Calculated properties

| compound | symmetry | system | theory | remark | result | observed |
|---|---|---|---|---|---|---|
| MnP-type nickel monosilicide | - | -1% biaxial strain parallel to (100) | PBEsol | - | volume 11.7 A^3/atom | unstrained NiSi (Pnma): volume 12.10 Å³/atom (diffraction) |
| Ca2AuN | R3m | - | PBEsol | - | effective mass of electrons 0.14 mₑ | - |
| Pb2MgSe3 | P-3m1, No. 164 | - | LDA | doubtful: the gap is so narrow that the bands may be inverted | effective mass of electrons 0.22 mₑ | - |
| VCu3Se3Te | R3m, No. 160 | - | vdW-DF-C09 | - | effective mass of electrons 1.44 mₑ | - |
| AgLaSr2F8 | I4/mmm, No. 139 | - | PBEsol | - | elastic tensor component C33 125.0 GPa; elastic tensor component C44 25.57 GPa; Hill-averaged Poisson ratio 0.338; polycrystalline longitudinal elastic wave velocity v_l 4.633 km s⁻¹; polycrystalline transverse sound velocity 2.294 km s⁻¹; Θ_D (elastic) 305.4 K | - |
| Ba2Cu2CoO2S2 | I4/mmm | at 9 GPa | HSE06 | - | maximum site-projected spin moment 2.405 Bohr magnetons | Ba2Cu2CoO2S2 (I4/mmm) at ambient pressure: ordered moment 4.45 μB (for Co, powder neutron diffraction) |
| CuNi2PdSc4 | R-3m, No. 166 | [0001], [1-100] shear strain component = +3% | r2SCAN | - | average nearest-neighbor distance 2.754 Å; distance from copper to the closest atom in its first coordination shell 2.749 Å; first-shell Cu bond distance (max.) 2.789 Å | - |
| Ni2WTi3 | P4/mmm, No. 123 | cell parameters taken from Ti3WIr2 | r2SCAN | - | c-axis resistivity–mean free path product 12.61 10⁻¹⁶ Ω m² | - |
| CuGeP2 | I-42d, No. 122 | - | r2SCAN | - | lattice parameter a 5.324 Å; cell parameter along the c axis 10.49 Å; D_calc 4.427 g/cm^3; average nearest-neighbor distance 2.272 Å | - |
| BaGa2SiSe6 | P1 | - | GW (G₀W₀@PBEsol) | - | calculated band gap 3.26 eV | BaGa2SiSe6 (alloy, R3): band gap 2.88 eV |
| GaFe | P6/mmm, No. 191 | - | MACE-MPA-0 (machine-learned potential) | - | E_form -0.18 eV/atom | - |
| CdZn2SSe2 | Cm | +3% uniaxial strain along [100] | r²SCAN+D3(BJ)-ATM | - | ⟨ε_∞⟩ 6.200; orientationally averaged refractive index in the long-wavelength limit 2.490 | - |
| YAg4In | F-43m | - | revTPSS | doubtful: the average over energy may be far from the value at the Fermi level itself, and can even change the other way | near-Fermi-level density of states (DOS, window half-width ≈ 0.2 eV) 0.149 states/eV per atom | - |
| MnLaSi | P4/nmm, No. 129 | cell parameters taken from LaMnGe | TM | - | near-Fermi-level density of states (DOS, window half-width ≈ 0.2 eV) 0.669 states/eV per atom; spin polarization near the Fermi level -73.92 %; maximum site-projected spin moment 2.010 Bohr magnetons | unstrained MnLaSi (P4/nmm): ordered moment 3.27 μB (powder, for Mn, 1.4 K, neutron diffraction) |
| TiZrN2O | Fmm2, No. 42 | - | r2SCAN | - | D_calc 3.821 g/cm^3; average nearest-neighbor distance 1.931 Å; mean Zr–neighbor distance (5 nearest neighbors) 2.091 Å; mean Ti–neighbor distance (5 nearest neighbors) 1.997 Å | - |
| AlLa2SrO | P4/mmm, No. 123 | - | MACE-MPA-0 (machine-learned potential) | - | minimum optical phonon frequency ω_min at the Γ point (imaginary modes negative) 49.73 cm⁻¹ | - |
| Sr3Al2O6 (tristrontium aluminate) | I4/mmm, No. 139 | biaxially strained by +1.6% in the (001) plane, cell otherwise fixed | B3PW91 | - | calculated band gap 3.88 eV | unstrained Sr3Al2O6 (Pa-3): band gap 6.3 eV |
| PbZr3Ba4O12 | Im-3m, No. 229 | +1.6% strain along the [111] axis, no transverse cell relaxation | r2SCAN | - | minimum optical phonon frequency ω_min at the Γ point (imaginary modes negative) 57.38 cm⁻¹ | - |
| AgMo | P21/m, No. 11 | - | LDA | - | near-Fermi-level density of states (DOS, window half-width ≈ 0.2 eV) 0.556 states/eV per atom | - |
| LiSi2P3 | Imm2, No. 44 | - | HSE06 | without LO-TO splitting | top zone-centre optical mode 536 cm⁻¹ | - |
| Zn5HgSe2Te4 | P3m1, No. 156 | - | PBEsol | - | minimum optical phonon frequency ω_min at the Γ point (imaginary modes negative) 21.22 cm⁻¹; orientation-averaged phonon thermal conductivity at 300 K 3.326 W/mK; κ_L (⊥ c, 300 K) 4.072 W/mK; mean κ_lat of the monoisotopic crystal at T = 300 K 3.401 W/mK | - |
| Ni4Pd | I4/m, No. 87 | - | r2SCAN | - | lattice parameter a 5.673 Å; cell parameter along the c axis 3.573 Å; D_calc 9.854 g/cm^3; average nearest-neighbor distance 2.464 Å; mean Pd–neighbor distance (12 nearest neighbors) 2.550 Å | - |
| Li2PbF6 (lithium hexafluoroplumbate(IV)) | P-31m, No. 162 | - | PBEsol | doubtful | hole effective mass (harmonic mean over directions) 5.760 mₑ | - |
| AlB2P2Sb | P3m1, No. 156 | - | r2SCAN | - | effective mass of electrons 0.36 mₑ | - |